Computed values

Q: What does PBE give for Nd2Fe12P7 in P-6, no. 174?
A: The atomic volume is 12 Å³ per atom.
Experimentally, Nd2Fe12P7 (P-6) has a volume of 13.16 Å³/atom (diffraction).

Task: estimate the PBEsol result for GeSn2N4 in Pm, no. 6 (at p = 2 GPa).
Answer: calculated VBM–CBM gap 0.5 eV

Q: What does PBEsol give for RuNiAl2 in P4/mmm?
A: The wavenumber of the lowest-lying optical phonon at the Brillouin zone centre (negative if imaginary) is 170.6 cm^-1.

Task: estimate the PBE result for ZrVN2 in Pmm2, no. 25.
Answer: atomic volume 11 Å³ per atom

Task: estimate the PBE result for Rb2Li2TeSe3 in P3m1 (at 0.5 GPa).
Answer: electron band mass 0.42 m_0

Task: estimate the PBEsol result for In2CeAs2 in P-3m1, no. 164.
Answer: spin polarisation near the Fermi level 73.86 % and largest on-site spin moment 0.902 Bohr magnetons

Q: What does PBEsol give for yttrium orthotantalate (YTaO4) in P-4m2, no. 115?
A: The wavenumber of the lowest-lying optical phonon at the Brillouin zone centre (negative if imaginary) is -163.2 cm^-1 and the average high-frequency dielectric constant is 5.922.

Q: What does HSE06 give for tetragonal perovskite barium metatitanate?
A: The calculated VBM–CBM gap is 3.2 eV.
Experimentally, it has a band gap of 3.4 eV (bulk).

Task: estimate the r²SCAN result for Pb2SnGe in P-4m2, no. 115 (uniaxial strain ε = -2% along [110]).
Answer: atomic volume 35 Å³ per atom

Q: What does PBEsol give for InAl4BN6 in P3m1, no. 156?
A: The ΔE_f is -1.0 eV/atom.

Q: What does LDA give for Ba2ZrSnO6 in P4/mmm?
A: The ΔE_f is -3.2 eV/atom.

Task: estimate the PET-OMat-S (machine-learned potential) result for alpha-chromium sesquioxide ((0001) plane strained biaxially by +1%, remaining dimensions unchanged).
Answer: strain energy 2.973 meV/atom and mean biaxial stress (tension positive) 4.542 GPa

Q: What does PBE give for CuPt-ordered InGaSb2 (uniaxial strain ε = +2.4% along [0001])?
A: The strain energy is 4.171 meV/atom and the uniaxial normal stress (compression negative) is 1.714 GPa.

Q: What does PBE give for LaSbFe2O6 in R3, no. 146?
A: The ΔE_f is -1.8 eV/atom.

Task: estimate the PET-MAD-S 1.6 (machine-learned potential) result for Ru2Ni in P4/nmm (-2% biaxial strain in the (100) plane).
Answer: strain energy 14.90 meV/atom and mean biaxial stress (tension positive) -9.670 GPa

Task: estimate the PBEsol result for rutile tungsten(IV) oxide.
Answer: atomic volume 11 Å³ per atom
In the lab, WO2 (P21/c) shows a volume of 11.09 Å³/atom (diffraction).

Q: What does SevenNet-l3i5 (machine-learned potential) give for NaCl-type indium monoarsenide?
A: The polycrystalline shear modulus in the Voigt-Reuss-Hill approximation is 21.51 GPa, the VRH-averaged elastic modulus E is 57.43 GPa, the C11 is 103.1 GPa, the C12 is 35.46 GPa and the C44 is 15.76 GPa.
Measurements on InAs (F-43m) find a shear modulus of 28 GPa and a Young's modulus of 76 GPa (polycrystal).

Q: What does PET-OMat-S (machine-learned potential) give for Mo4GaSe8 in F-43m (-1.6% biaxial strain in the (001) plane)?
A: The atomic volume is 20 Å³ per atom.
Measurements on unstrained Mo4GaSe8 (F-43m) find a volume of 20.28 Å³/atom (300 K, diffraction).

Q: What does PET-OMat-S (machine-learned potential) give for ScAlN2 in R-3m, no. 166 (remark: without LO-TO splitting)?
A: The highest Γ-point phonon frequency is 666 cm^-1.

Task: estimate the PBE+D3(BJ) result for zirconium(IV) selenide (ZrSe2) in P-3m1, no. 164 (same cell size and shape as PtSe2) (remark: without LO-TO splitting).
Answer: highest Γ-point phonon frequency 257 cm^-1

Task: estimate the Stillinger-Weber (force field) result for CdHgZnTe3 in Cc, no. 9.
Answer: atomic volume 32 Å³ per atom

Task: estimate the PBE+D3(BJ) result for Ti2I3Br3 in Pm (on the lattice of Zr2I3Br3).
Answer: mean nearest-neighbour distance 2.655 Å and Ti-site bond length averaged over the 8 nearest neighbours 2.807 Å

Task: estimate the r²SCAN result for Zn2HgSeTe2 in P3m1 (remark: doubtful: it includes the strain energy of another functional's geometry).
Answer: ΔE_f -0.5 eV/atom

Task: estimate the revPBE result for Ga3AlN4 in Cm (Cm order with 29% unlike pairs) (remark: doubtful: it includes the strain energy of another functional's geometry).
Answer: ΔE_f -0.7 eV/atom